PBEsol predicts that w-boron nitride ((11-20) in-plane biaxial strain of +1.6%) (remark: without LO-TO splitting) has a highest-frequency Γ mode without LO–TO splitting of 1096 1/cm. In the lab, unstrained BN (hexagonal, AA' stacking, P63/mmc) shows a highest zone-centre phonon of 1366 cm⁻¹ (Raman spectroscopy).
PBE predicts that PdCrO2 [C2/m] ((001) in-plane biaxial strain of +3%) has a magnetization M of 0.00 μB per atom.
PET-OMat-S (machine-learned potential) gives LaY3Al8 [C2/m] a polycrystalline transverse sound velocity of 3.671 km s⁻¹ and a Debye temperature ΘD from the average sound velocity of 437.6 K.
LDA predicts that a sheet of BiSb3S6 (remark: doubtful: the cells may differ in a second way, such as a distortion that only some of them made, so their differences needn't come from the stated change) has an electron affinity of 3.91 eV.